Computed values

At the DFT-LDA level, CoO4Sb (I-4m2) ((100)-plane biaxial strain: +1.6%) shows a mean density of states in a window of roughly ±0.2 eV centred on E_F of 0.430 states/eV per atom and a spin polarization near the Fermi level of -55.66 %.

According to HSEsol, MnO (I-4m2) ((001)-plane biaxial strain: +1.5%) has a maximum spin magnetic moment on a single atom of 3.801 μ_B. Measurements on unstrained MnO (Fm-3m) find an ordered moment of 4.79 μB (for Mn).

At the GGA-PBEsol level, a sheet of W2S3Se shows an average in-plane Young's modulus Y_2D of 142.1 N/m.

At the GGA-PBEsol level, RbNaO (P4/nmm) shows a V/N of 22 A^3/atom.

According to LAK, monoclinic CsH2O4P (P2_1/m) ([001]–[010] shear strain: +3.38%) (remark: doubtful) has a direction-averaged hole mass m_h (harmonic mean) of 5.548 mₑ.

According to RPBE, Co9NbTa2 (P-3m1) (remark: doubtful: it includes the strain energy of another functional's geometry) has a ΔH_f of -0.2 eV/atom.

According to HSE, CuNbO7Se2 (Cmcm) has a calculated min. direct gap of 1.307 eV.

At the BLYP level, a sheet of GaNaSSe (cell parameters taken from InGaSSe) (remark: doubtful) shows a work function of 5.2 eV.

According to GGA-PBEsol, IrLi2O3 (C2/m) has a V/N of 13 A^3/atom.

At the PET-OMat-S (machine-learned potential) level, Co3InPbS2 (R-3m) shows a minimum optical phonon frequency ω_min at the Γ point (imaginary modes negative) of 59.69 cm-1.

At the r²SCAN level, FeNi (Pm-3m) shows a mean density of states in a window of roughly ±0.2 eV centred on E_F of 1.317 states/eV per atom, a ⟨v_F⟩ of 2.875 10⁵ m/s, a spin polarization near the Fermi level of -77.64 % and a maximum spin magnetic moment on a single atom of 3.114 μ_B. Experiment gives FeNi (alloy, Fm-3m) an ordered moment of 2.6 μB (for Fe, neutron diffuse scattering).

According to GGA-PBEsol, Pb6SeTe5 (P-3m1) (remark: doubtful) has a direction-averaged hole mass m_h (harmonic mean) of 0.107 mₑ.

At the DFT-LDA level, Al4AsP3 (Amm2) ((001)-plane biaxial strain: -3.6%) shows a V/N of 20 A^3/atom.

According to GGA-PBEsol, fluorite-type NiSi2 has a V/N of 13 A^3/atom. In experiments on NiSi2 (Fm-3m), the volume is 13.17 Å³/atom (diffraction).

At the HSE03 level, AlO6ScY2 (R3) (cell parameters taken from ScIn2AlO6) shows a calculated energy gap of 6.1 eV.

According to DFT-LDA, Ge7Sn (R3) has a V/N of 21 A^3/atom.

According to GGA-PBEsol, a sheet of MoReS4 (under an in-plane biaxial strain of +6%) has a work function of 4.4 eV.

According to HSE, O5TaV (Pm) (at a pressure of 4.5 GPa) has a calculated min. direct gap of 2.747 eV.

According to PBE+D3(BJ), CrI2 (P2_1) has a V/N of 31 A^3/atom. Experiment gives CrI2 (Cmc21) a volume of 33.43 Å³/atom (diffraction).

According to MEAM (force field), Fe2Mn (C2/m) has a V/N of 12 A^3/atom.

At the GGA-PBEsol level, CdMg2O4Zn (Pm) shows a direction-averaged hole mass m_h (harmonic mean) of 0.808 mₑ, a shear modulus (VRH average) of 35.37 GPa, a VRH Young's modulus of 96.64 GPa, an isotropic Poisson ratio (VRH) of 0.366 and an aggregate compressional wave velocity V_P of 5.981 km/s.

According to revPBE, InGaSb2 (P3m1) has a V/N of 35 A^3/atom.

At the WC level, YScN2 (C2/m) (C2/m order) shows a calculated energy gap of 0.0 eV.

According to PW91, WZ InP has a calculated energy gap of 0.5 eV. In the lab, InP (P63mc) shows a band gap of 1.42 eV (nanostructure, 300 K, photoluminescence).